Compound	Space group	Case	Method	Result	measured
In2CTe	R3m	neutral In-on-Te antisite, under -1% of biaxial strain in the (0001) plane (on the ordered crystal's own axes), 28-atom cell	PBE+D3	calculated E_LUMO − E_HOMO 0.000 eV	-
wurtzite CdTe	P63mc	neutral H interstitial, 36-atom cell	DFT (PBE)	calculated maximum gap around the Fermi energy 0.568 eV; calculated E_LUMO − E_HOMO 0.000 eV	CdTe (wurtzite, P63mc): band gap 1.53 eV (nanostructure, micro-photoluminescence)